r2SCAN meta-GGA gives WAl5 [P6322] a modulus of rigidity of 111 GPa and a Young's modulus E of 264 GPa.

DFT (PBEsol) predicts that BaNb7O9 [P4/mmm, #123] has a phonon-limited resistivity along the most conductive direction at room temperature of 25.91 micro-ohm cm, a ratio of the largest to the smallest principal resistivity of 3.29, a phonon-limited electrical resistivity at 77 K from the Ziman formula of 2.81 micro-ohm cm, a temperature coefficient of the phonon-limited resistivity at room temperature of 0.422 % per K, an electron mean free time in the Drude model at room temperature of 13.9 fs and a plasma frequency (PBEsol) of 3.23 eV.

r2SCAN meta-GGA predicts that Ga2GeO4F2 [Pnma, #62] has a r2SCAN-BTE phonon thermal conductivity at room temperature, maximised over all directions of 12.68 W/m-K.

r²SCAN+U predicts that Ca2Cu3O5 [Cmmm, #65] has a magnetic moment of 0.0 μB/atom.

a fit to the RPA's screening (on r²SCAN's bands) gives MgCdTeS [R3m, #160] a screening wave vector of 1.15 Å⁻¹.

anisotropic Eliashberg theory in r²SCAN predicts that dinickel boride (Ni2B) [I4/mcm, #140] has a T_c (anisotropic Eliashberg, r2SCAN, any SOC correction included) of 0.0 K.

r²SCAN+rVV10 predicts that K2Cu3US5 [Cmcm, #63] has a V/N of 21 Å³/atom. Experiment gives it a volume of 21.63 Å³/atom (153 K, diffraction).

r²SCAN+U predicts that NaV2O4 [C2/c] (remark: the magnetic order is undecided) has a magnetic moment of 0.4 μB/atom.

phonons alone in r²SCAN, at 300 K predicts that Y5Zr3N8 [R-3m] has an electron mean free path λ at room temperature (r2SCAN) of 9.9 nm.

r2SCAN meta-GGA gives NaErP2S6 [P-1, #2] a bulk modulus K of 30 GPa.

HSE06 with spin-orbit coupling predicts that Ag2CdSiS4 [Pc, #7] has a computed electronic band gap of 2.6 eV. As measured, Ag2CdSiS4 (Pmn21) has a band gap of 2.56 eV (powder, diffuse reflectance).

r²SCAN's bands fitted to HSE06's (with spin-orbit coupling) gives GeSe2 [Fdd2] an input bandgap (HSE06+SOC) of 2.50 eV.

HSE06+D3 gives rhenium ditelluride (ReTe2) [P-1, #2] a computed direct gap E_g^dir of 0.91 eV, a ρ of 10.37 g/cm³ and an energy above the convex hull of competing phases of 7 meV atom⁻¹. When ReTe2 (orthorhombic, Pbca) is measured, the density is 9.712 g/cm³ (X-ray density).

r²SCAN+rVV10 predicts that the (100) surface of Ag2MoO4 [Fd-3m] (remark: may be polar) has a γ_surf of 1.0 J m⁻².

DFT (PBEsol) gives B2 CoGa [Pm-3m] a modulus of rigidity of 80 GPa and a Young's modulus E of 213 GPa.

r2SCAN meta-GGA predicts that Hf5Al3C(11-20) [P6_3/mcm, #193] has an E_vac − E_F of 4.5 eV.